rhombohedral Sn$_3$Ge$_7$ (space group R3m), +0.75% (0001) biaxial strain
functional: PET-OMat-S (machine-learned potential)
volume: 28.0 Å³/atom

hexagonal Ca$_3$Ag$_3$As$_2$P (space group P$\bar{6}$2m)
functional: PET-OMat-S+D3(BJ) (machine-learned potential)
volume: 20.2 Å³/atom

rhombohedral Ga$_3$AlO$_6$ (space group R3), -3% (0001) biaxial strain
functional: GGA-PBE
lattice constant a: 4.851 Å
lattice constant c: 13.78 Å
density: 5.892 g/cm³
mean distance to the nearest neighbour: 1.896 Å
shortest distance from O to its first shell of neighbours: 1.866 Å
longest distance from O to its first shell of neighbours: 2.102 Å

Al2SeS (space group P-6m2), +1.5% biaxial strain in the (0001) plane
functional: HSE06@PBE
computed band gap: 1.92 eV

cubic SrSnNbTiO$_6$ (space group F$\bar{4}$3m), at 2.5 gigapascals
functional: CHGNet 0.3.0 (machine-learned potential)
volume: 12.8 Å³/atom

rhombohedral Al$_2$AsSb (space group R3m), under biaxial strain of +1% in the (0001) plane, other dimensions fixed
functional: PET-OMat-S+D3(BJ) (machine-learned potential)
energy relative to the unstrained cell: 2.357 meV/atom
mean in-plane stress, positive in tension: 1.434 GPa

rock-salt BaSe
functional: AM05
mean electronic relative permittivity: 5.348
long-wavelength refractive index (mean over directions): 2.312
birefringence (extraordinary less ordinary index): 0.000
measured: electronic permittivity = 4.9 (rock-salt), refractive index = 2.268 (cubic, at 589 nm, 298 K)

NbP (space group I41md), +1.5% biaxial strain in the (110) plane
functional: GGA-PBE
strain normal to the (110) plane: -0.616 %

CsS2O6 (space group R-3m)
functional: GGA-PBE
formation energy: -0.58 eV/atom

Na3As-type Na$_3$Sb, under uniaxial strain of +1% in the [1$\bar{1}$00] direction
functional: GGA-PBEsol
remark: without LO-TO splitting
highest zone-center phonon: 204 cm-1

monoclinic InTe (space group C2/m), -3% (001) biaxial strain
functional: r2SCAN+D3(BJ)
computed smallest direct gap: 0.579 eV
measured: unstrained InTe (tetragonal TlSe-type, I4/mcm): band gap = 0.4 eV (77 K, scanning tunnelling spectroscopy)

orthorhombic LiLaSn$_2$O$_6$ (space group Pmm2)
functional: MACE-MPA-0 (machine-learned potential)
volume: 13.6 Å³/atom

BaSrHf2O6 (space group No. 123), +1% uniaxial deformation along [001], cell otherwise fixed
functional: r²SCAN
electron effective mass: 0.49 m_e

Rb2Mg2SbBi (space group P4mm)
functional: GGA-PBE
hole mass (harmonic mean over directions): 0.460 m_e
shear modulus (Hill average): 12.28 GPa
Young's modulus (Hill average): 30.20 GPa
elastic constant C11: 45.52 GPa
elastic constant C12: 6.98 GPa

monoclinic TaNbW$_2$ (space group C2/m), C2/m ordered phase, 67% dissimilar pairs
functional: PBE+SOC
density of states within about 0.4 eV of the Fermi level: 0.645 states/eV per atom

tetragonal WReO$_6$ (space group P4/mmm), at 5 gigapascals
functional: PET-MAD-S 1.6 (machine-learned potential)
volume: 13.1 Å³/atom

hexagonal TaAl$_2$ (space group P6$_2$22)
functional: GGA-PBEsol
lattice constant a: 4.973 Å
lattice constant c: 6.921 Å
density: 7.893 g/cm³
mean distance to the nearest neighbour: 2.705 Å
shortest distance from Ta to its first shell of neighbours: 2.705 Å
longest distance from Ta to its first shell of neighbours: 2.895 Å

Hf3ZrN4 (space group C2/m)
functional: DFT-LDA
computed band gap: 0.00 eV

tetragonal SnGeO$_4$ (space group I$\bar{4}$m2), under uniaxial strain of +2.4% in the [001] direction
functional: PBE+D3(BJ)
remark: without LO-TO splitting
highest zone-center phonon: 760 cm-1

Fe3RhCo2 (space group Pmma)
functional: MACE-MPA-0 (machine-learned potential)
volume: 12.4 Å³/atom

Zn4Te3O (space group P-43m)
functional: MS2
remark: doubtful
density of states within about 0.2 eV of the Fermi level: 0.111 states/eV per atom

HfZrSi8C10 (space group Cm)
functional: GGA-PBE
volume: 11.5 Å³/atom

1T-GeSe$_2$, keeping the SnSe$_2$ lattice
functional: vdW-DF-cx
computed band gap: 0.00 eV
measured: unstrained GeSe2 (amorphous): optical gap = 2.2 eV (optical absorption)

CaCu5-type SrCu$_5$ (space group P6/mmm), -1% (0001) biaxial strain
functional: PET-OMAD-S (machine-learned potential)
energy relative to the unstrained cell: 1.361 meV/atom
mean in-plane stress, positive in tension: -1.452 GPa

In4NP2As (space group R3m)
functional: PET-MAD-S 1.6 (machine-learned potential)
remark: without LO-TO splitting
highest zone-center phonon: 518 cm-1

rhombohedral TaW$_2$N$_3$ (space group R32), +2% (0001) biaxial strain
functional: GGA-PBEsol
volume: 10.6 Å³/atom

InGaSb2 (space group P3m1)
functional: GGA-PBEsol
remark: without LO-TO splitting
highest zone-center phonon: 209 cm-1

tetragonal LuScAl$_2$O$_6$ (space group P4/mmm)
functional: SevenNet-0 (machine-learned potential)
elastic constant C44: 74.42 GPa
Poisson's ratio (Hill average): 0.296
longitudinal speed of sound in a polycrystal: 7.596 km/s
transverse speed of sound in a polycrystal: 4.092 km/s
elastic Debye temperature: 634.1 K

hexagonal VMoN$_2$ (space group P6$_3$/mmc), -1.6% (0001) biaxial strain
functional: MACE-MPA-0 (machine-learned potential)
energy relative to the unstrained cell: 11.17 meV/atom
mean in-plane stress, positive in tension: -12.35 GPa

cubic SnSiO$_4$ (space group F$\bar{4}$3m)
functional: GGA-PBEsol
volume: 22.5 Å³/atom

tetragonal MgZnSe$_2$ (space group P$\bar{4}$m2), +1% (100) biaxial strain
functional: GGA-PBE
remark: without LO-TO splitting
highest zone-center phonon: 290 cm-1

4H-SnS$_2$ (space group P6$_3$mc)
functional: PBE+D3(BJ)
hole mass (harmonic mean over directions): 0.756 m_e